Ca4Bi2O (space group I4/mmm) (+1.5% biaxial strain in the (100) plane) was studied in SOGGA11-X, where its computed smallest direct gap equals 3.150 eV.
SnO2 (space group I-42d) was studied in HSE06, where its computed smallest direct gap equals 4.136 eV, its shear modulus (Hill average) equals 8.25 GPa, its Young's modulus (Hill average) equals 21.15 GPa, its elastic constant C11 equals 36.25 GPa, its elastic constant C12 equals -0.21 GPa and its elastic constant C13 equals 12.83 GPa. Measurements on SnO2 (P42/mnm) find a shear modulus of 101.7 GPa and a Young's modulus of 262 GPa (single crystal, Voigt-Reuss-Hill average of ultrasonic elastic constants). Measurements on SnO2 (rutile, P42/mnm) find a band gap of 3.54 eV (298 K, direct).
Within r2SCAN+rVV10, CsCl-type CoSi (-3% equibiaxial strain in (001)) is found to have a net moment of 0.34 μB per atom.
V2MoS6 (space group P-1) was studied in PET-OMat-S (machine-learned potential) (remark: doubtful: it includes the strain energy of another functional's geometry), where its energy of formation equals -0.77 eV per atom.
Within PET-OMat-S (machine-learned potential), α-Li3N (-1.2% equibiaxial strain in (0001)) is found to have a volume of 10.8 Å³ per atom. In experiments on unstrained Li3N (P6/mmm), the volume is 11.36 Å³/atom (diffraction).
Within PET-MAD-S 1.6 (machine-learned potential), BiInTi6 (space group Pm-3, #200) is found to have a longitudinal speed of sound in a polycrystal of 4.319 km/s, a transverse speed of sound in a polycrystal of 1.817 km/s and an elastic Debye temperature of 232.4 K.
Within LDA, Ni2Pt2CoMn (space group P2/m, #10) (remark: doubtful: it includes the strain energy of another functional's geometry) is found to have an energy of formation of -0.01 eV per atom.
Within PET-OMat-S (machine-learned potential), PdNi2Co3FeMn (space group P-1, #2) is found to have a volume of 11.8 Å³ per atom.
Al2InZr (space group P4/mmm, #123) was studied in r2SCAN, where its volume equals 18.7 Å³ per atom.
LiMgPdSn-type AlCoFeTi was studied in r2SCAN, where its volume equals 12.0 Å³ per atom.
NpF3 (space group P63/m, #176) was studied in PBEsol+U, where its largest spin moment on one atom equals 3.487 μB.
Within r2SCAN, PtSrF6 (space group Fm-3m, #225) (+3% equibiaxial strain in (001)) is found to have a computed smallest direct gap of 2.959 eV.